First-principles data

| Compound | Symmetry | Case | Method | Remark | Result | measured |
|---|---|---|---|---|---|---|
| Al3V2 | C2/m | ε = +2% along [001], all other strain components zero | PBEsol | - | lowest zone-center optical phonon frequency (negative if imaginary) 184.4 cm-1 | - |
| NaAlSe2 | P-3m1 | - | BEEF-vdW | - | atomic volume 21.6 Å³ per atom | NaAlSe2 (C2/c): volume 24.88 Å³/atom (diffraction) |
| Bi2AuK5 | R-3m | - | r2SCAN | doubtful | reciprocal of the direction-averaged inverse hole effective mass 0.773 m₀ | - |
| Cd2MgS3 | P-3m1 | biaxially strained by +4.5% in the (0001) plane | PET-MAD-S 1.6 (machine-learned potential) | - | atomic volume 20.4 Å³ per atom | - |
| PbSi5C6 | P31m | - | r2SCAN | - | formation energy from the elements -0.01 eV per atom | - |
| Ag3Ge | Pm-3m | - | r2SCAN | - | crystallographic density Dx 9.490 g/cm³; nearest-neighbor distance averaged over all atoms 2.905 Å; lattice parameter along the a axis 4.108 Å; Ag-site bond length averaged over the 12 nearest neighbours 2.905 Å | - |
| Mo3C2 | R-3c | - | r2SCAN+SOC | - | electronic density of states near the Fermi level (within about 0.2 eV) 0.710 states/eV per atom | - |
| Rh3PdGa2 | P2/m | - | PBEsol | - | lowest zone-center optical phonon frequency (negative if imaginary) 66.97 cm-1 | - |
| SnCaP2O8 | C2/m | - | r2SCAN | - | atomic volume 12.6 Å³ per atom | - |
| SbRhF6 | R-3 | - | LDA | - | atomic volume 13.3 Å³ per atom | - |
| ordered BeSnP0.5As1.5 | C2 | +3% equibiaxial strain in (001), other strain components zero | LDA | - | computed bandgap 0.59 eV | - |
| ordered Ga0.5Al0.5P0.25As0.75 | Amm2 | - | evGW0@r2SCAN | - | computed bandgap 1.93 eV | - |
| Ga2SeS2 | Cm | - | Hartree-Fock | - | energy relative to the composition-weighted average of Ga2S3 and Ga2Se3 in their Cm forms 5.239 meV/atom | - |
| AlCdCuS3 | Cm | - | HSE06 | - | me* 0.22 m₀ | - |
| Zn3SnSe2Te2 | Amm2 | - | PBEsol | - | me* 0.34 m₀ | - |
| lithium tetraiodoaluminate | I-4 | biaxially strained by -1% in the (100) plane | r2SCAN+D3(BJ)-ATM | - | computed minimum direct energy gap 4.199 eV | - |